According to GGA-PBE, Cr2MoSi6 [No. 21] has a unit-cell edge length a of 4.505 Å, a lattice constant b of 7.755 Å, a c-axis lattice parameter of 6.440 Å, a volumetric mass density of 5.439 g cm⁻³, a ⟨d_NN⟩ of 2.481 Å and a d_min(Mo–first shell) of 2.554 Å.
At the rev-vdW-DF2 level, Ge2SbAsTe5 [No. 156] shows a unit-cell edge length a of 4.212 Å, a c-axis lattice parameter of 16.90 Å, a volumetric mass density of 6.269 g cm⁻³ and a ⟨d_NN⟩ of 2.957 Å.
At the GGA-PBEsol level, Cr3Si [Fm-3m] shows a unit-cell edge length a of 5.651 Å, a volumetric mass density of 6.776 g cm⁻³, a ⟨d_NN⟩ of 2.447 Å, a d_min(Cr–first shell) of 2.447 Å and a longest Cr bond length in the first coordination shell of 2.447 Å. When Cr3Si (A15, Pm-3n) is measured, the density is 6.52 g/cm³ (pycnometric).
At the GGA-PBEsol level, CuLi2Cl3 [No. 164] (pressure: 9 GPa) shows a unit-cell edge length a of 3.417 Å, a c-axis lattice parameter of 8.239 Å, a volumetric mass density of 3.664 g cm⁻³, a ⟨d_NN⟩ of 2.400 Å, a d_min(Cu–first shell) of 2.416 Å and a longest Cu bond length in the first coordination shell of 2.416 Å.
At the rev-vdW-DF2 level, Sn2Ge2SSe2Te [No. 6] (pressure: 4.5 GPa) shows a unit-cell edge length a of 4.335 Å, a lattice constant b of 3.981 Å, a c-axis lattice parameter of 21.83 Å, a volumetric mass density of 6.173 g cm⁻³, a ⟨d_NN⟩ of 2.635 Å and a d_min(Se–first shell) of 2.538 Å.
According to GGA-PBEsol, CSi7 [R3] (-0.8% biaxial strain in the (0001) plane) has a unit-cell edge length a of 8.681 Å, a c-axis lattice parameter of 5.656 Å, a volumetric mass density of 2.815 g cm⁻³, a ⟨d_NN⟩ of 2.070 Å, a d_min(C–first shell) of 1.901 Å and a longest C bond length in the first coordination shell of 1.971 Å.
At the DFT-LDA level, AlGa2InO6 [No. 146] shows a unit-cell edge length a of 5.027 Å, a c-axis lattice parameter of 13.46 Å, a volumetric mass density of 6.383 g cm⁻³ and a ⟨d_NN⟩ of 1.917 Å.
At the GGA-PBEsol level, ZnMgO2 [No. 156] (+0.5% equibiaxial strain in (0001)) shows a unit-cell edge length a of 3.284 Å, a c-axis lattice parameter of 5.100 Å, a volumetric mass density of 4.243 g cm⁻³, a ⟨d_NN⟩ of 1.977 Å, a d_min(Mg–first shell) of 1.969 Å and a longest Mg bond length in the first coordination shell of 1.992 Å.
At the GGA-PBEsol level, Sn3Y [No. 225] (pressure: 1 GPa) shows a unit-cell edge length a of 7.485 Å, a volumetric mass density of 7.049 g cm⁻³, a ⟨d_NN⟩ of 3.241 Å, a d_min(Sn–first shell) of 3.241 Å, a longest Sn bond length in the first coordination shell of 3.241 Å and a relative volume change of -1.606 %.
At the GGA-PBEsol level, In2Cu [No. 38] (pressure: 0.5 GPa) shows a unit-cell edge length a of 4.204 Å, a lattice constant b of 3.055 Å, a c-axis lattice parameter of 19.87 Å, a volumetric mass density of 7.631 g cm⁻³, a ⟨d_NN⟩ of 2.735 Å and a d_min(In–first shell) of 2.605 Å.
At the rev-vdW-DF2 level, BP [P-6m2] (-2% biaxial strain in the (0001) plane) shows a unit-cell edge length a of 3.146 Å, a c-axis lattice parameter of 7.143 Å, a volumetric mass density of 2.267 g cm⁻³, a ⟨d_NN⟩ of 1.816 Å, a d_min(B–first shell) of 1.816 Å and a longest B bond length in the first coordination shell of 1.816 Å. Measurements on unstrained BP (cubic, F-43m) find a density of 2.9 g/cm³ (298 K).
At the GGA-PBE level, AlGa2Sb3 [No. 44] (pressure: 4.5 GPa) shows a unit-cell edge length a of 4.297 Å, a lattice constant b of 12.85 Å, a c-axis lattice parameter of 6.035 Å, a volumetric mass density of 5.299 g cm⁻³, a ⟨d_NN⟩ of 2.619 Å and a d_min(Ga–first shell) of 2.617 Å.
At the GGA-PBEsol level, PtTiSi [No. 62] (-3% equibiaxial strain in (001)) shows a unit-cell edge length a of 6.111 Å, a lattice constant b of 3.667 Å, a c-axis lattice parameter of 7.507 Å, a volumetric mass density of 10.70 g cm⁻³, a ⟨d_NN⟩ of 2.445 Å and a d_min(Pt–first shell) of 2.386 Å. In the lab, PtTiSi (Pnma) shows a = 6.335, b = 3.801, c = 7.336 Å (powder XRD, on the paper's own axes).
According to DFT-LDA, Zr3Si5C8 [No. 81] has a unit-cell edge length a of 4.646 Å, a c-axis lattice parameter of 8.943 Å, a volumetric mass density of 4.388 g cm⁻³, a ⟨d_NN⟩ of 1.939 Å, a d_min(C–first shell) of 1.883 Å and a longest C bond length in the first coordination shell of 2.148 Å.
According to rev-vdW-DF2, PbSeO3 [P21/m] (+0.5% uniaxial strain along [100]) has a unit-cell edge length a of 4.545 Å, a lattice constant b of 5.553 Å, a c-axis lattice parameter of 6.607 Å, a volumetric mass density of 6.949 g cm⁻³, a ⟨d_NN⟩ of 1.892 Å and a d_min(Se–first shell) of 1.721 Å. In experiments on PbSeO3 (P21/m), a = 4.544, b = 5.514, c = 6.634 Å (single crystal, single-crystal X-ray diffraction, on the paper's own axes). In experiments on unstrained PbSeO3 (molybdomenite, P21/m), the density is 7.07 g/cm³ (synthetic).
According to GGA-PBEsol, LaB6 [No. 221] (pressure: 2.5 GPa) has a unit-cell edge length a of 4.112 Å, a volumetric mass density of 4.866 g cm⁻³ and a ⟨d_NN⟩ of 1.837 Å. Experiment gives LaB6 (Pm-3m) at ambient pressure a density of 4.7 g/cm³. Experiment gives LaB6 (cubic hexaboride, Pm-3m) at ambient pressure a = 4.156 Å.
According to GGA-PBEsol, Mn4AgO8 [No. 166] (uniaxially strained by +2.4% along [11-20]) has a unit-cell edge length a of 5.671 Å, a c-axis lattice parameter of 16.89 Å, a volumetric mass density of 4.757 g cm⁻³, a ⟨d_NN⟩ of 1.946 Å, a d_min(Ag–first shell) of 2.439 Å and a longest Ag bond length in the first coordination shell of 2.464 Å.
At the GGA-PBE level, Cs2HF [No. 166] shows a unit-cell edge length a of 4.419 Å, a c-axis lattice parameter of 21.77 Å, a volumetric mass density of 3.867 g cm⁻³, a ⟨d_NN⟩ of 3.109 Å, a d_min(F–first shell) of 3.086 Å and a longest F bond length in the first coordination shell of 3.086 Å.
At the GGA-PBEsol level, Sm-type Li shows a unit-cell edge length a of 3.037 Å, a c-axis lattice parameter of 22.61 Å, a volumetric mass density of 0.574 g cm⁻³, a ⟨d_NN⟩ of 3.037 Å, a d_min(Li–first shell) of 3.037 Å and a longest Li bond length in the first coordination shell of 3.065 Å. Experiment gives Li (R-3m) a = 3.101, c = 22.765 Å (20 K, diffraction). Experiment gives Li (Im-3m) a density of 0.534 g/cm³ (specific gravity).
At the GGA-PBEsol level, NiCoMn2 [No. 47] (-1% equibiaxial strain in (001)) shows a unit-cell edge length a of 2.428 Å, a lattice constant b of 3.477 Å, a c-axis lattice parameter of 4.938 Å, a volumetric mass density of 9.062 g cm⁻³, a ⟨d_NN⟩ of 2.428 Å and a d_min(Ni–first shell) of 2.428 Å.
At the GGA-PBEsol level, AlCu2Co [No. 71] (+1.5% equibiaxial strain in (001)) shows a unit-cell edge length a of 2.827 Å, a lattice constant b of 4.052 Å, a c-axis lattice parameter of 8.220 Å, a volumetric mass density of 7.515 g cm⁻³, a ⟨d_NN⟩ of 2.470 Å and a d_min(Cu–first shell) of 2.470 Å.
At the GGA-PBEsol level, rhombohedral NbLiO3 [No. 161] shows a unit-cell edge length a of 5.133 Å, a c-axis lattice parameter of 13.81 Å, a volumetric mass density of 4.674 g cm⁻³ and a ⟨d_NN⟩ of 1.917 Å. Experiment gives it a = 5.152, c = 13.834 Å (powder XRD) and a density of 4.6 g/cm³.
At the rev-vdW-DF2 level, Mo2WS4Se2 [No. 156] (uniaxially strained by +0.75% along [1-100]) shows a unit-cell edge length a of 3.232 Å, a c-axis lattice parameter of 18.76 Å, a volumetric mass density of 6.505 g cm⁻³, a ⟨d_NN⟩ of 2.443 Å, a d_min(W–first shell) of 2.418 Å and a longest W bond length in the first coordination shell of 2.542 Å.
According to GGA-PBEsol, Ni3CoGe2Si2 [No. 6] (+3% equibiaxial strain in (001)) has a unit-cell edge length a of 5.451 Å, a lattice constant b of 3.356 Å, a c-axis lattice parameter of 5.554 Å, a volumetric mass density of 7.133 g cm⁻³, a ⟨d_NN⟩ of 2.308 Å and a d_min(Co–first shell) of 2.245 Å.
According to GGA-PBE, Li2BiNbO6 [Amm2] (-3% uniaxial strain along [010]) has a unit-cell edge length a of 5.904 Å, a lattice constant b of 6.573 Å, a c-axis lattice parameter of 7.843 Å, a volumetric mass density of 4.493 g cm⁻³, a ⟨d_NN⟩ of 1.943 Å and a d_min(Nb–first shell) of 1.779 Å.
According to GGA-PBEsol, SnTi2Pb3O9 [No. 99] (+0.75% equibiaxial strain in (001)) has a unit-cell edge length a of 3.972 Å, a c-axis lattice parameter of 12.24 Å, a volumetric mass density of 8.426 g cm⁻³, a ⟨d_NN⟩ of 2.058 Å, a d_min(Sn–first shell) of 1.996 Å and a longest Sn bond length in the first coordination shell of 2.026 Å.
At the GGA-PBEsol level, 6R-CaGe2 shows a unit-cell edge length a of 3.991 Å, a c-axis lattice parameter of 29.90 Å, a volumetric mass density of 4.478 g cm⁻³, a ⟨d_NN⟩ of 2.685 Å and a d_min(Ca–any atom) of 2.982 Å. As measured, it has a = 3.99, c = 30.645 Å (6-layer polytype, powder, X-ray diffraction).
At the GGA-PBEsol level, Nb2CaBaO6 [No. 123] shows a unit-cell edge length a of 4.033 Å, a c-axis lattice parameter of 8.055 Å, a volumetric mass density of 5.821 g cm⁻³, a ⟨d_NN⟩ of 2.166 Å, a d_min(Ca–first shell) of 2.788 Å and a longest Ca bond length in the first coordination shell of 2.852 Å.
At the GGA-PBEsol level, NbSi5C6 [P3m1] (-1.6% biaxial strain in the (0001) plane) shows a unit-cell edge length a of 3.066 Å, a c-axis lattice parameter of 15.74 Å, a volumetric mass density of 3.958 g cm⁻³, a ⟨d_NN⟩ of 1.889 Å, a d_min(Si–first shell) of 1.871 Å and a longest Si bond length in the first coordination shell of 1.917 Å.
At the r²SCAN level, Li4Cd2SnGeS8 [Pm] (at 0.5 GPa) shows a unit-cell edge length a of 6.443 Å, a lattice constant b of 7.865 Å, a c-axis lattice parameter of 6.886 Å, a volumetric mass density of 3.333 g cm⁻³ and a ⟨d_NN⟩ of 2.357 Å.
At the GGA-PBEsol level, Si2GeO6 [C222] (+1% uniaxial strain along [100]) shows a unit-cell edge length a of 5.194 Å, a lattice constant b of 9.034 Å, a c-axis lattice parameter of 5.639 Å, a volumetric mass density of 2.822 g cm⁻³, a ⟨d_NN⟩ of 1.632 Å and a d_min(Si–first shell) of 1.618 Å.
At the r²SCAN level, β-NaS [No. 194] shows a unit-cell edge length a of 4.443 Å, a c-axis lattice parameter of 10.18 Å, a volumetric mass density of 2.101 g cm⁻³, a ⟨d_NN⟩ of 2.510 Å and a d_min(Na–any atom) of 2.782 Å. Experiment gives it a = 4.494, c = 10.228 Å (X-ray rotation and powder photographs) and a density of 2.05 g/cm³ (β, Li2O2 type).